DFT results

AlTaO$_{4}$ (space group #65)
functional: PBE
hole eff. mass (directional harmonic avg.): 1.640 mₑ

α-GeS
functional: rVV10
remark: doubtful
hole eff. mass (directional harmonic avg.): 0.513 mₑ
expt.: hole mass 2.44 m_e (orthorhombic layered, along c, 77 K, ARPES)

orthorhombic Ga2AsBr (space group Pmn2_1, #31)
functional: LDA
hole eff. mass (directional harmonic avg.): 1.043 mₑ

rhombohedral GeBiSbTe4 (space group R3m, #160)
functional: LAK
remark: doubtful: the gap is so narrow that the bands may be inverted
hole eff. mass (directional harmonic avg.): 0.132 mₑ

ordered AlP$_{0.5}$As$_{0.5}$ (space group #160)
functional: r2SCAN
hole eff. mass (directional harmonic avg.): 0.306 mₑ

ordered Cs$_{2}$SiAs$_{0.5}$P$_{1.5}$ (space group #8)
functional: PBE+D3(BJ)
hole eff. mass (directional harmonic avg.): 0.682 mₑ

SnSi2Ge3 (space group I-4m2)
functional: GLLB-SC
hole eff. mass (directional harmonic avg.): 0.103 mₑ

TiBr2Cl2 (space group P2)
functional: vdW-DF-cx
remark: doubtful
hole eff. mass (directional harmonic avg.): 1.545 mₑ

ordered Sn$_{0.25}$Ge$_{0.25}$Si$_{0.5}$O$_{2}$ (space group #1)
functional: mBJ
hole eff. mass (directional harmonic avg.): 3.106 mₑ

ordered SnS$_{1.5}$Se$_{0.5}$ (space group #8), two-dimensional crystal, 1 ML
functional: PBE+D3(BJ)
hole eff. mass (directional harmonic avg.): 0.468 mₑ

HfZrSiO$_{6}$ (space group #1)
functional: WC
remark: doubtful
hole eff. mass (directional harmonic avg.): 3.317 mₑ

ordered Hf$_{0.5}$Zr$_{0.5}$GeO$_{4}$ (space group #82)
functional: r2SCAN
remark: doubtful
hole eff. mass (directional harmonic avg.): 1.443 mₑ

CdAlGaTe4 (space group I-4)
functional: RPBE+D3
hole eff. mass (directional harmonic avg.): 0.289 mₑ

ordered CsPbI$_{0.5}$Br$_{2.5}$ (space group #139)
functional: PBE+D3(BJ)
hole eff. mass (directional harmonic avg.): 0.159 mₑ

ordered W$_{0.5}$Mo$_{0.5}$O$_{3}$ (space group #31)
functional: PBE
hole eff. mass (directional harmonic avg.): 1.795 mₑ

In3Al2GaSe6, sheet
functional: PBEsol
hole eff. mass (directional harmonic avg.): 2.847 mₑ
mixing enthalpy ΔH$_{mix}$ with respect to InGaSe$_{2}$ and InAlSe$_{2}$ in the same 2D structure: -7.868 meV/atom